DFT results

[HSE06] CsRb2AgF4 in Imm2: calculated band gap = 4.02 eV
[r2SCAN+D3(BJ)] 1T-hafnium diselenide in P-3m1, uniaxial [11-20] strain of -2.4%, laterally clamped (remark: without LO-TO splitting): highest zone-center phonon frequency = 229 cm⁻¹
[PBEsol+DMFT] PdRb2F2I2 in Pmm2: largest lasting moment of a d shell in the paramagnet = 0.000 μB, largest instantaneous moment of a d shell = 0.817 μB
[HSEsol] CrB-type YGe, ε_biax = -0.8% in the (001) plane: calculated band gap = 0.00 eV [measured: unstrained YGe (Cmcm): band gap 0 eV (metallic, no gap)]
[PBEsol] chalcostibite copper antimony disulfide: volume = 20.0 Å³ per atom [measured: volume 20.69 Å³/atom (diffraction)]
[PET-MAD-S 1.6 (machine-learned potential)] AlGa4InNP5 in Cm: formation energy = -0.47 eV per atom
[PET-OMAD-S (machine-learned potential)] PtPdTi in P63/mmc: lowest optical phonon at the zone centre (negative if imaginary) = 64.35 cm⁻¹
[PBEsol+D3(BJ)] Au2RbCs3Sb2 in Pm (remark: doubtful: it relaxed to a cell whose proportions differ from the given one's by over 8%): volume = 35.1 Å³ per atom
[r2SCAN] GaIn4As2Sb3 in R3m: lowest optical phonon at the zone centre (negative if imaginary) = 27.63 cm⁻¹, mean lattice thermal conductivity at 300 K = 11.11 W/(m K), lattice thermal conductivity across the c axis at 300 K = 12.01 W/(m K), mean lattice thermal conductivity at 300 K with a single isotope of each element = 11.17 W/(m K)
[HSE06] Zn2Sb in P63/mmc: density of states within about 0.2 eV of the Fermi level = 0.374 states/eV per atom
[PBEsol] Al2SSe2 in Cc, ε_biax = +1% in the (010) plane: static dielectric constant = 9.4
[r2SCAN] Ni6InSb in P-6m2: lowest optical phonon at the zone centre (negative if imaginary) = 99.93 cm⁻¹
[OFR2] SrCa3Cu2 in P4mm: volume = 29.1 Å³ per atom
[HISS] Ge6SiC in R3m, uniaxially strained by +0.5% along [0001]: calculated band gap = 0.00 eV
[PBEsol+D3(BJ)] ordered In0.25Ga0.75Sb in P-4m2: shear modulus (Hill average) = 26.71 GPa, Young's modulus (Hill average) = 68.59 GPa, elastic constant C11 = 92.18 GPa, elastic constant C12 = 26.34 GPa, elastic constant C13 = 40.33 GPa, elastic constant C33 = 77.54 GPa
[evGW@r2SCAN] cadmium zirconate (CdZrO3) in Pnma, cell parameters taken from CaZrO3: calculated smallest direct gap = 4.016 eV
[r2SCAN-L] AlRhMo in I4mm: density of states within about 0.2 eV of the Fermi level = 0.629 states/eV per atom, mean Fermi velocity = 2.888 10⁵ m/s
[optB88-vdW] TlCs3F4 in R3m: formation energy = -2.85 eV per atom
[PBEsol] In2Sc2YN5 in Cm: formation energy = -1.09 eV per atom
[vdW-DF-cx+SOC] ordered Fe3Sn0.5Ge0.5 in P4/mmm, cell parameters taken from Fe6AlGe: density of states within about 0.2 eV of the Fermi level = 0.835 states/eV per atom, largest spin moment on one atom = 2.151 μB, largest orbital moment on one atom, in size = 0.074 μB
[PBEsol] Ca2Ba2O2SeTe in P3m1: volume = 28.2 Å³ per atom
[HSE06] NbMo5 in Cmmm: density of states within about 0.2 eV of the Fermi level = 0.429 states/eV per atom, shear modulus (Hill average) = 132.0 GPa, Young's modulus (Hill average) = 340.5 GPa, Poisson's ratio (Hill average) = 0.290, longitudinal speed of sound in a polycrystal = 6.661 km/s, transverse speed of sound in a polycrystal = 3.623 km/s
[r2SCAN] AlCd2AgS4 in I-42m: mean electron effective mass = 0.20 electron masses
[PBEsol+D3(BJ)] Be4Mg2S3Se3 in P3m1 (remark: doubtful: it includes the strain energy of another functional's geometry): formation energy = -1.02 eV per atom